## SrYbAuAs (space group F-43m)
PBE results
cell volume per atom: 26 Å³ per atom

## rh-diindium trioxide
HSE06 results
cell volume per atom: 13 Å³ per atom
measured: volume 12.61 Å³/atom (diffraction)